Within AM05, Ca2Ag2PbSn3 (space group Cm) (0.5 GPa) is found to have a calculated band gap of 0.0 eV.
Experimentally, unstrained MgGeO3 (Pbca) has an optical gap of 5.68 eV (polycrystal, 295 K, diffuse reflectance). ilmenite-type MgGeO3 (space group R-3) (-1.5% uniaxial strain along [1-100], other dimensions held) was studied in hybrid DFT (HSE06), where its calculated band gap equals 6.2 eV.
BaPd2S4 (space group P21/m) was studied in evGW0@PBEsol, where its calculated band gap equals 1.6 eV.
Co2PdFe4 (space group I4mm) was studied in hybrid DFT (HSE06), where its calculated band gap equals 0.0 eV.
AuBiS2 (space group R-3m) was studied in vdW-DF-cx, where its calculated band gap equals 0.0 eV.
Sb5GaP5As (space group Pmm2) was studied in SCAN+rVV10, where its calculated band gap equals 0.0 eV.
Bi2AsSe2 (space group C2/m) was studied in HSE06+D3(BJ), where its calculated band gap equals 0.4 eV.
Within hybrid DFT (HSE06), Cd3S2Se (space group C2/c) is found to have a calculated band gap of 0.7 eV.